Computed values

bismuth niobate [P-4m2]; r²SCAN (remark: doubtful: it includes the strain energy of another functional's geometry); formation energy per atom: -2.0 eV/atom
Ru2PtNi [P2/m]; r²SCAN (remark: doubtful: it includes the strain energy of another functional's geometry); formation energy per atom: 0.1 eV/atom
GaGe3 [Fm-3m]; revPBE (remark: doubtful: it includes the strain energy of another functional's geometry); formation energy per atom: 0.3 eV/atom
lithium aluminum disulfide [P3m1]; DFT-LDA; formation energy per atom: -1.3 eV/atom
Ru4GeSi3 [R3]; GGA-PBEsol; formation energy per atom: -0.6 eV/atom
OsZr [Pm-3m]; MACE-MPA-0 (machine-learned potential); formation energy per atom: -0.5 eV/atom
Pt2PbSi [Pmc21]; GGA-PBEsol; formation energy per atom: -0.3 eV/atom
TiSi2C2Sn [P3m1]; GGA-PBEsol; formation energy per atom: 0.5 eV/atom
InGa2BSb4 [P3m1]; r²SCAN; formation energy per atom: 0.1 eV/atom
PbFe2SnO6 [P4/mmm]; GGA-PBEsol; formation energy per atom: -1.2 eV/atom
SnAu [P6_3/mmc]; r2SCAN+SOC; formation energy per atom: 0.0 eV/atom; vs measured: formation enthalpy = -30.5 kJ/mol (at 273 K, by metal solution calorimetry)
KInCu2O4 [Amm2]; GGA-PBEsol; formation energy per atom: -0.8 eV/atom
Mg5Zn2O7 [C2/m]; r²SCAN; formation energy per atom: -2.6 eV/atom
antiperovskite CdCNi3 [Pm-3m]; MACE-MPA-0 (machine-learned potential); formation energy per atom: 0.0 eV/atom
MgCd2ZnTe4 [Pm]; PET-OMAD-S (machine-learned potential); formation energy per atom: -0.5 eV/atom
ZrSn4S8Se2 [P3m1]; optB88-vdW (remark: doubtful: it includes the strain energy of another functional's geometry); formation energy per atom: -0.7 eV/atom